First-principles data

Calculations on H₂AlCl₅ (P1, #1) with GAM (remark: doubtful) yield a hole mass (harmonic mean over directions) of 6.312 m_e. With DFT (PBEsol), we obtain for Ba₂SrCaS₄ (P2/m, #10) a hole mass (harmonic mean over directions) of 0.548 m_e, a shear modulus (Hill average) of 30.07 GPa, a Young's modulus (Hill average) of 75.37 GPa, a Poisson's ratio (Hill average) of 0.253 and a longitudinal speed of sound in a polycrystal of 4.812 km/s. With DFT (r2SCAN), we obtain for Sr3SiO (Pnma) (+4.5% shear strain between [010] and [001]) a hole mass (harmonic mean over directions) of 0.230 m_e, an energy relative to the unstrained cell of 5.836 meV/atom and a shear stress of 1.603 GPa. Calculations on C₇H₅NS₅ (P1̄, #2) (uniaxially strained by -1% along [100]) with rVV10 (remark: doubtful) yield a hole mass (harmonic mean over directions) of 1.631 m_e. With DFT (PBEsol), we obtain for MgBe3Se4 (P-43m) a hole mass (harmonic mean over directions) of 0.429 m_e. Calculations on LiCdInSe₃ (Cm, #8) (+3% (010) biaxial strain) with TASK (remark: doubtful) yield a hole mass (harmonic mean over directions) of 0.642 m_e. With DFT (r2SCAN), we obtain for Pb2SiS4 (P21/m) (remark: doubtful: two programs disagree under PBEsol) a hole mass (harmonic mean over directions) of 0.673 m_e. With DFT (PBEsol), we obtain for MgZn₃Cd₂S₂Se₄ (Cm, #8) a hole mass (harmonic mean over directions) of 0.306 m_e. Calculations on BiInS3 (R3m) with rVV10 yield a hole mass (harmonic mean over directions) of 0.647 m_e, a shear modulus (Hill average) of 13.10 GPa, a Young's modulus (Hill average) of 35.36 GPa, an elastic constant C11 of 78.02 GPa and an elastic constant C12 of 49.74 GPa. With SCAN+rVV10, we obtain for As₂O₃ (R3m, #160) (uniaxially strained by -1% along [11̄00]) a hole mass (harmonic mean over directions) of 1.047 m_e, an energy relative to the unstrained cell of 0.770 meV/atom and a uniaxial stress, positive in tension of -1.287 GPa. Calculations on Ba2Na2Te2Se (C2/m) with DFT (PBEsol) (remark: doubtful) yield a hole mass (harmonic mean over directions) of 0.482 m_e. Calculations on C₂N₄O₄S₃ (C2/c, #15) (at 4.5 gigapascals) with SCAN+rVV10 yield a hole mass (harmonic mean over directions) of 1.913 m_e. Calculations on CdCr₂TiO₆ (R3, #146) with hybrid DFT (HSE06) (remark: doubtful) yield a hole mass (harmonic mean over directions) of 2.668 m_e. Calculations on Ba₂La₂O₅ (P2₁/c, #14) with SCAN (remark: doubtful) yield a hole mass (harmonic mean over directions) of 3.954 m_e. Calculations on C₁₀H₄Cl₂N₂S (P1̄, #2) (at 3 gigapascals) with r²SCAN+D3(BJ) (remark: doubtful) yield a hole mass (harmonic mean over directions) of 1.102 m_e. Calculations on pyrochlore La₂Zr₂O₇ (+2.4% (111) biaxial strain) with DFT (r2SCAN) (remark: doubtful) yield a hole mass (harmonic mean over directions) of 0.867 m_e. With r²SCAN+D3(BJ), we obtain for C₅H₅NO (P4₁2₁2, #92) (at 4 gigapascals) a hole mass (harmonic mean over directions) of 2.456 m_e. With DFT-LDA, we obtain for COTe (R3m, #160) a hole mass (harmonic mean over directions) of 1.316 m_e, a shear modulus (Hill average) of 6.33 GPa, a Young's modulus (Hill average) of 15.93 GPa, an elastic constant C11 of 14.18 GPa and an elastic constant C12 of 5.82 GPa. With hybrid DFT (HSE06), we obtain for rutile NiF₂ (remark: not the ground state) a hole mass (harmonic mean over directions) of 4.076 m_e and a largest spin moment on one atom of 1.812 μB. As measured, it has an ordered moment of 1.99 μB (rutile, powder, for Ni, neutron diffraction). With HSE06+D3(BJ), we obtain for Cl (C2/m, #12) (remark: doubtful) a hole mass (harmonic mean over directions) of 1.399 m_e. Calculations on BN (P6̄m2, #187) (uniaxially strained by +2% along [11̄00]) with hybrid DFT (HSE06) (remark: doubtful) yield a hole mass (harmonic mean over directions) of 1.234 m_e. Calculations on PbHfS3 (Pm-3m) with WC (remark: doubtful) yield a hole mass (harmonic mean over directions) of 0.758 m_e. Calculations on Li8SnPbO8 (Amm2) (on the lattice of Li8SnGeO8) with DFT (r2SCAN) yield a hole mass (harmonic mean over directions) of 1.287 m_e. Calculations on ZnCd₃TeSe₃ (R3m, #160) with GLLB-SC yield a hole mass (harmonic mean over directions) of 0.238 m_e. With DFT-LDA, we obtain for C₂H₆Zn (P2₁/c, #14) (at 2 gigapascals) (remark: doubtful) a hole mass (harmonic mean over directions) of 1.930 m_e. Calculations on ScMnBr₅ (C2/c, #15) with hybrid DFT (HSE06) yield a hole mass (harmonic mean over directions) of 1.283 m_e and a largest spin moment on one atom of 4.575 μB. Calculations on MgHgCdS₃ (P3m1, #156) with WC yield a hole mass (harmonic mean over directions) of 0.249 m_e. Calculations on BaCu2TiS4 (I222) (at 3 GPa) with N12 yield a hole mass (harmonic mean over directions) of 0.390 m_e. Calculations on C₁₂H₈N₂O₄ (P1̄, #2) with HSE06+D3 (remark: doubtful) yield a hole mass (harmonic mean over directions) of 3.589 m_e. With vdW-DF, we obtain for NaLiZnO₂ (P3m1, #156) (uniaxially strained by -1.2% along [0001]) (remark: doubtful) a hole mass (harmonic mean over directions) of 1.220 m_e. Calculations on Mg₆SeS₂Te₃ (P31m, #157) (+0.5% (0001) biaxial strain) with DFT (PBEsol) (remark: doubtful) yield a hole mass (harmonic mean over directions) of 0.470 m_e. Calculations on HoY2O4I (P4/mmm) with mBEEF yield a hole mass (harmonic mean over directions) of 1.163 m_e and a largest spin moment on one atom of 3.835 μB.